formula & space group & case & functional & result & lab value \\
\hline
BaPd & P63/mmc & (10-10) surface & r2SCAN & work function φ 1.85 eV & - \\
Ta3Nb & Pm-3n & (100) surface & r2SCAN & specific surface energy 2.46 J m-2 & - \\
molybdenite (molybdenum disulphide) & P6$_{3}$/mmc, no. 194 & - & rev-vdW-DF2 & E$_{f}$ -0.95 eV per atom & formation enthalpy -276 kJ/mol \\
RaSnF6 & R-3 & - & r2SCAN & modulus of rigidity 24 GPa; Young modulus 60 GPa & - \\